## orthorhombic ordered Na2AuSb0.5As0.5 (#38)
revPBE+D3(BJ) results
mean atomic volume: 22.6 Å³/atom

## face-centered cubic Cu
DFT (r2SCAN) results
mean atomic volume: 11.6 Å³/atom
experiment: volume = 11.81 Å³/atom (diffraction)

## BiSbS3 (R3m)
DFT (LDA) results
mean atomic volume: 23.8 Å³/atom

## rhombohedral CdGa4As4S (#160)
DFT-PBEsol results
mean atomic volume: 23.1 Å³/atom

## ZrTiO4 (P21)
DFT-PBE results
mean atomic volume: 11.0 Å³/atom

## cubic WAu (#221)
PET-OMat-S (machine-learned potential) results
mean atomic volume: 16.8 Å³/atom

## orthorhombic ordered Al0.5In0.5P0.5As0.25Sb0.25 (#25)
PET-MAD-S 1.6+D3(BJ) (machine-learned potential) results
mean atomic volume: 25.3 Å³/atom

## monoclinic W2Mo5 (#12)
SevenNet-l3i5 (machine-learned potential) results
mean atomic volume: 16.0 Å³/atom

## monoclinic AlPO4 (#4)
DFT-PBE results
mean atomic volume: 16.2 Å³/atom
experiment: AlPO4 (P3121): volume = 12.89 Å³/atom (diffraction)

## triclinic LuScSiGeO7 (#1)
DFT-PBE results
mean atomic volume: 12.7 Å³/atom

## Cs4Pb2SnGeI12 (Pm)
DFT (LDA) results
mean atomic volume: 40.0 Å³/atom

## rhombohedral ordered In0.4Ga0.4Al0.2P (#160)
DFT-PBEsol results
mean atomic volume: 22.2 Å³/atom